Calculations on BaSnHf2O6 in Pmm2, no. 25 (biaxial ε_∥ = +1.6%, (001) plane) with MACE-MPA-0 (machine-learned potential) yield a mean atomic volume of 15.1 A^3/atom. Calculations on Mn3CoNi8 in P4/mmm (+3.38% shear strain between [001] and [100]) with LDA yield a magnetization M of 0.94 Bohr magnetons per atom. Calculations on Cd5S2Se2Te in I-4m2, no. 119 ((100) biaxial strain, ε_∥ = +1.5%, ε_⊥ = 0) with r2SCANh yield a computed E_gap of 1.35 eV. With PBEsol, we obtain for CsCl-type NiGa ((110) biaxial strain, ε_∥ = -3%, ε_⊥ = 0) (remark: without LO-TO splitting) an ω_max(Γ) of 268 1/cm. Calculations on SnGeSi2O8 in Pm, no. 6 with PBEsol yield an effective mass of electrons of 0.30 m₀. Calculations on PtFeNi2 in R3m, no. 160 with EAM (force field) yield an elastic stiffness constant C44 of 47.79 GPa, a ν_H of 0.358, a longitudinal acoustic velocity (polycrystalline average) of 4.298 km s⁻¹, a shear sound speed (polycrystalline) of 2.019 km s⁻¹ and a Debye characteristic temperature from elastic data of 296.6 K. With LDA, we obtain for NiRuCl6 in C2 a mean atomic volume of 19.8 A^3/atom. With PBEsol, we obtain for YGa2N3 in Cm (at 2.5 GPa) a mean atomic volume of 13.1 A^3/atom. With LDA, we obtain for WZrS3Se in P3m1, no. 156 (remark: doubtful: it includes the strain energy of another functional's geometry) a formation energy of -1.10 eV per atom. With PBEsol, we obtain for HfTiGeSi3 in C2, no. 5 ([100] axis strained by +1%, remaining dimensions unchanged) a density of states within about 0.2 eV of the Fermi energy of 0.345 states/eV per atom, a strain energy of 1.391 meV atom⁻¹ and a σ_uniaxial (tensile > 0) of 2.829 GPa. With PBE, we obtain for matlockite (PbFCl) (at a pressure of 4 GPa) a computed minimum direct band gap of 3.566 eV. Experimentally, PbFCl (P4/nmm) at ambient pressure has a band gap of 5.2 eV (single crystal, reflection spectroscopy). Calculations on Ga2SbBr in P-6m2, no. 187 with rev-vdW-DF2 yield a formation energy of -0.21 eV per atom. With PBEsol, we obtain for BaSnO2S in P4/mmm, no. 123 (at a pressure of 6 GPa) (remark: doubtful) a density of states within about 0.2 eV of the Fermi energy of 0.069 states/eV per atom. Calculations on CdSnSb2 in P3m1, no. 156 (+2% uniaxial strain parallel to [0001]) with r2SCAN yield a mean atomic volume of 35.7 A^3/atom. With PBEsol, we obtain for BaMoP2O8 in C2/m (+2% biaxial strain in the (001) plane) a lattice parameter a of 8.563 Å, a b of 5.372 Å, a c-axis length of 7.632 Å, a ρ of 4.010 g/cc, a nearest-neighbor distance averaged over all atoms of 1.683 Å and a shortest P–neighbor distance in the first coordination shell of 1.519 Å. In experiments on BaMoP2O8 (C2/m), a = 8.178, b = 5.278, c = 7.802 Å (2 K, high-resolution neutron powder diffraction, on the paper's own axes). Calculations on wurtzite GaSb in P63mc (at 0.5 GPa) with PBE0 yield a computed E_gap of 1.06 eV. In the lab, GaSb (P63mc) shows a band gap of 0.84 eV (nanostructure, monochromated valence EELS onset). Calculations on AuAlSe2 in P3m1 with PBE yield a ρ of 5.869 g/cc, a nearest-neighbor distance averaged over all atoms of 2.482 Å, a lattice parameter a of 4.247 Å and an Al-site bond length averaged over the 4 nearest neighbours of 2.564 Å. With PBEsol, we obtain for In3Ga2AlN6 in P3m1 a mean atomic volume of 13.2 A^3/atom. Calculations on SbFeO3 in P4mm with PBE (remark: not the ground state) yield a computed E_gap of 0.51 eV. Calculations on Ni2Ge (dinickel germanide) in P63/mmc, no. 194 (constrained to the Ni2In lattice) with revTPSS yield a density of states within about 0.2 eV of the Fermi energy of 0.790 states/eV per atom and a highest spin moment of any atom of 0.001 μ_B. With PBEsol, we obtain for InGaAl2Sb4 in P3m1 (-2% biaxial strain in the (0001) plane) a lowest Γ-point phonon frequency excluding acoustic modes (imaginary reported as negative) of 20.98 1/cm. With GW (G0W0@PBEsol), we obtain for ZnTe in F-43m a computed E_gap of 2.24 eV. In the lab, it shows a band gap of 2.26 eV (bulk). Calculations on Ge3Si in Cm, no. 8 with PBE yield a formation energy of 0.03 eV per atom. Calculations on Li4CaSe2I2 in P4/mmm with LAK yield a direction-averaged hole mass m_h (harmonic mean) of 0.712 m₀. With HSE06@PBE, we obtain for Ga3AlO6 in Cm (+0.8% biaxial strain in the (001) plane) a computed minimum direct band gap of 4.506 eV. Measurements on Al0.5Ga1.5O3 (alloy, monoclinic beta, C2/m) find a band gap of 5.15 eV (film, XPS energy loss onset). With r2SCAN, we obtain for B2 iron rhodium (biaxial ε_∥ = -4.5%, (001) plane) a magnetization M of 2.17 Bohr magnetons per atom. Measurements on unstrained FeRh (CsCl-type, Pm-3m) find a saturation moment per atom of 1.85 μB (polycrystal, 52.0 at.% Rh; high-temperature ferromagnetic phase, extrapolated to 0 K, magnetization). Calculations on VNbO4 in Cmmm, no. 65 (biaxial ε_∥ = -2%, (100) plane) with PBE yield a lattice parameter a of 6.670 Å, a b of 6.596 Å, a c-axis length of 2.942 Å, a ρ of 5.333 g/cc, a nearest-neighbor distance averaged over all atoms of 1.968 Å and a shortest V–neighbor distance in the first coordination shell of 1.951 Å. Calculations on cubic boron antimonide with GW (G0W0@PBE) yield a computed minimum direct band gap of 3.283 eV. With PBE, we obtain for GdPtBi in F-43m a highest spin moment of any atom of 6.968 μ_B. Experimentally, GdPtBi (F-43m) has an ordered moment of 7.6 μB (half-Heusler (MgAgAs type), for Gd, 0 K, neutron powder diffraction). With LDA, we obtain for KLaTe2 in R-3m, no. 166 a formation energy of -1.50 eV per atom. Calculations on GaSbP2 in P3m1 (on the lattice of GaAlP2) with PBE+D3(BJ) yield a computed E_gap of 0.00 eV. Calculations on CuPt-ordered GaAlAs2 in R3m with PBE yield a computed minimum direct band gap of 0.996 eV.